DFT results

compound  space group  system  experiment  theory  remark  result
AlB3N2P2  -  ultrathin sheet  -  DFT (PBEsol)  -  calculated band gap 1.57 eV
Mn8ReW3  #156  -  -  OFR2  -  volume 11.9 Å³ per atom
Rh3Mn2Li  #123  -  -  DFT-LDA  -  net magnetic moment 1.16 μB per atom
Ga2Cd  #139  -  -  SevenNet-l3i5 (machine-learned potential)  -  volume 20.7 Å³ per atom
O  P42/mnm  at 4 GPa  -  r2SCAN+D3(BJ)  -  volume 12.8 Å³ per atom
FeSc2Mg  #123  -2% isotropic strain within the (001) plane  -  r2SCAN meta-GGA  -  lowest optical phonon at the zone centre (negative if imaginary) 141.2 cm⁻¹
ZnSc2LuN  #123  -  -  MACE-MPA-0 (machine-learned potential)  without LO-TO splitting  highest zone-center phonon frequency 399 cm⁻¹
TaLaSn2O6  #148  -  -  HSE06 hybrid DFT  -  elastic constant C33 96.17 GPa; elastic constant C44 53.68 GPa; Poisson's ratio (Hill average) 0.296; longitudinal speed of sound in a polycrystal 3.863 km/s; transverse speed of sound in a polycrystal 2.079 km/s; elastic Debye temperature 277.6 K
AgCuF2  #51  -  -  DFT (PBEsol)  -  lowest optical phonon at the zone centre (negative if imaginary) -198.3 cm⁻¹
GaIn3As3P  #123  (001) biaxial strain, ε∥ = +2.4%, ε⊥ = 0  -  mTASK  -  density of states within about 0.2 eV of the Fermi level 0.504 states/eV per atom
In2CaSe4  #111  -  -  DFT (PBEsol)  -  density 4.400 g/cm³; mean distance to the nearest neighbour 2.632 Å; lattice constant a 5.764 Å; lattice constant c 6.651 Å; mean distance from the Ca site to its 4 nearest neighbours 2.824 Å
fcc cobalt  -  -  volume = 11.17 Å³/atom (diffraction)  DFT (PBEsol)  -  volume 10.4 Å³ per atom
H4CuO2F2  #12  -  -  LDA+U  -  net magnetic moment 0.11 μB per atom
ErOH  #216  -  -  HSEsol  -  net magnetic moment 1.00 μB per atom
PbCuDy  #186  -  -  WC  doubtful: the run may have ended in a false, metastable or unconverged electronic or spin state  net magnetic moment 1.69 μB per atom
zircon lutetium orthovanadate  -  uniaxially strained by +1% along [110]  -  SevenNet-0 (machine-learned potential)  -  energy relative to the unstrained cell 0.331 meV/atom; uniaxial stress, positive in tension 0.812 GPa
C12H12S4  #14  -  -  SCAN  -  mean electron effective mass 2.89 electron masses
Rb2Ag2TiSe4  C222  -  -  PET-MAD-S 1.6 (machine-learned potential)  -  formation energy -1.09 eV per atom
TaLa2NaO6  #14  +2.4% isotropic strain within the (100) plane  -  mTASK  doubtful  mean electron effective mass 2.87 electron masses
Cs6H2ClF3  Cm  -  -  HSE06 hybrid DFT  -  density 3.866 g/cm³; mean distance to the nearest neighbour 3.091 Å; lattice constant a 23.29 Å; lattice constant b 4.464 Å; lattice constant c 7.812 Å; β of the conventional cell 109.4 °
V6PdSn  P3  -  -  HSE06 hybrid DFT  -  calculated band gap 0.00 eV
HfFe2O  Cmmm  spins up-up-down  -  DFT (PBEsol)  -  net magnetic moment 0.41 μB per atom
Ti3HfC2N2  #47  -  -  DFT-LDA  doubtful: it includes the strain energy of another functional's geometry  formation energy -1.55 eV per atom
MgLa3Ru  Pm-3m  +1% biaxial strain in the (001) plane  -  HSE06 hybrid DFT  -  density of states within about 0.2 eV of the Fermi level 0.602 states/eV per atom
Cu3PSe4  Pmn21  +2% uniaxial strain along [100]  unstrained Cu3PSe4 (Pmn21): band gap = 1.35 eV (optical band gap)  GW (G0W0@r2SCAN)  doubtful: the result may owe much to the strain of another method's geometry  calculated smallest direct gap 0.601 eV
cubic perovskite GeTiO3  -  -  -  DFT (PBEsol)  doubtful  hole mass (harmonic mean over directions) 1.421 m_e
CuAg2GeSe2Te2  #1  -  -  DFT (PBEsol)  -  calculated band gap 0.00 eV
VCu8  I4/mmm  +4.5% uniaxial strain along [001]  -  DFT (PBEsol)  not the ground state  density of states within about 0.2 eV of the Fermi level 0.674 states/eV per atom; spin polarisation near the Fermi level 38.69 %; largest spin moment on one atom 1.687 μB; energy relative to the unstrained cell 5.143 meV/atom; uniaxial stress, positive in tension 3.726 GPa
Ca4ZnTe5  R-3m  -  -  vdW-DF-cx  -  hole mass (harmonic mean over directions) 0.329 m_e
Sn2Mo15Se19  #167  (0001) biaxial strain, ε∥ = -3%, ε⊥ = 0  -  DFT (PBEsol)  -  energy relative to the unstrained cell 15.44 meV/atom; mean in-plane stress, positive in tension -4.250 GPa
V7Hf2C6  #1  -  -  PET-OMAD-S (machine-learned potential)  -  shear modulus (Hill average) 111.5 GPa; Young's modulus (Hill average) 283.9 GPa; Poisson's ratio (Hill average) 0.273; longitudinal speed of sound in a polycrystal 6.680 km/s; transverse speed of sound in a polycrystal 3.734 km/s; elastic Debye temperature 558.6 K
NiPd3Mn2  #12  -  -  MACE-MPA-0 (machine-learned potential)  -  shear modulus (Hill average) 55.41 GPa; Young's modulus (Hill average) 146.2 GPa; Poisson's ratio (Hill average) 0.319; longitudinal speed of sound in a polycrystal 4.752 km/s; transverse speed of sound in a polycrystal 2.448 km/s; elastic Debye temperature 333.9 K